PZT 50/50 (Pb2ZrTiO6) (P4mm); PBEsol; enthalpy of formation: -2.48 eV per atom
bismuth antimonide (BiSb) (P2/m); PET-OMat-S (machine-learned potential); enthalpy of formation: 0.00 eV per atom
GaAlNSb (P3m1); PBE; enthalpy of formation: -0.19 eV per atom
CuTa2P3F3 (Cm); PBE+D3(BJ); enthalpy of formation: -1.03 eV per atom
BaSrV2O6 (P-6m2); PBEsol; enthalpy of formation: -2.72 eV per atom
Zr3GeO8 (Pmm2); revPBE (remark: doubtful: it includes the strain energy of another functional's geometry); enthalpy of formation: -2.71 eV per atom
CoCuAl2 (P4/mmm); LDA; enthalpy of formation: -0.46 eV per atom
GaAl3O6 (R-3); LDA (remark: doubtful: it includes the strain energy of another functional's geometry); enthalpy of formation: -3.08 eV per atom
Ti6VC2N5 (R3m); PBE (remark: doubtful: it includes the strain energy of another functional's geometry); enthalpy of formation: -1.44 eV per atom
PbAl2ZrO6 (R32); PBE (remark: doubtful: it includes the strain energy of another functional's geometry); enthalpy of formation: -2.58 eV per atom
Li2AgIn (F-43m); PET-OMat-S (machine-learned potential); enthalpy of formation: -0.31 eV per atom
Sn3Ge3Si2 (Pmm2); PBEsol; enthalpy of formation: 0.10 eV per atom
RhCo (P-3m1); SevenNet-0 (machine-learned potential); enthalpy of formation: 0.07 eV per atom
ScAlN2 (P3m1); PET-OMat-S (machine-learned potential); enthalpy of formation: -1.49 eV per atom
lead bromide (PbBr2), freestanding sheet; r2SCAN; enthalpy of formation: -1.16 eV per atom
Ni4InGe (P-6m2); PBEsol; enthalpy of formation: -0.17 eV per atom
AuSrH3 (Pm-3m); PBEsol; enthalpy of formation: -0.37 eV per atom
Sc2GaAlSe6 (Cm); SevenNet-l3i5+D3(BJ) (machine-learned potential); enthalpy of formation: -1.12 eV per atom
marcasite-type osmium diantimonide; PET-MAD-S 1.6 (machine-learned potential); enthalpy of formation: -0.05 eV per atom [experiment: formation enthalpy -22.2 kJ/mol, or -0.0767 eV/atom (powder, high-temperature direct synthesis calorimetry)]
Hf2TiN3 (P2/m); LDA (remark: doubtful: it includes the strain energy of another functional's geometry); enthalpy of formation: -2.14 eV per atom
TaTiSiGe (Pm); LAK; enthalpy of formation: -0.39 eV per atom
CaTiO3 (Cmcm); TPSS (remark: doubtful: it includes the strain energy of another functional's geometry); enthalpy of formation: -3.21 eV per atom [experiment: CaTiO3 (Pnma): formation enthalpy -1660.6 kJ/mol (298 K)]
ZrTiO4 (P-4m2); WC (remark: doubtful: it includes the strain energy of another functional's geometry); enthalpy of formation: -3.20 eV per atom [experiment: ZrTiO4 (Pbcn): formation enthalpy -2024.1 kJ/mol (298 K)]
Li4InGe (P-6m2); PBEsol; enthalpy of formation: -0.24 eV per atom
TiMoS2Se2 (P3m1); r2SCAN+rVV10 (remark: doubtful: it includes the strain energy of another functional's geometry); enthalpy of formation: -1.07 eV per atom
HfVAlC (P-6m2), P3m1 order with 0% unlike pairs; MACE-MPA-0 (machine-learned potential); enthalpy of formation: -0.56 eV per atom
Nd2Cu9Mn3As7 (Pm); PBE; enthalpy of formation: -0.32 eV per atom
GeWO5 (Amm2); PBE (remark: doubtful: it includes the strain energy of another functional's geometry); enthalpy of formation: -1.61 eV per atom
CdSn3O4 (P4mm); MACE-MPA-0 (machine-learned potential) (remark: doubtful: it includes the strain energy of another functional's geometry); enthalpy of formation: -1.26 eV per atom
CsLiMoS4 (F-43m); vdW-DF-cx (remark: doubtful: it includes the strain energy of another functional's geometry); enthalpy of formation: -0.90 eV per atom
KSbO2 (R-3m); MACE-MPA-0 (machine-learned potential); enthalpy of formation: -1.35 eV per atom
B2CTe (P3m1); LAK (remark: doubtful: it includes the strain energy of another functional's geometry); enthalpy of formation: 0.88 eV per atom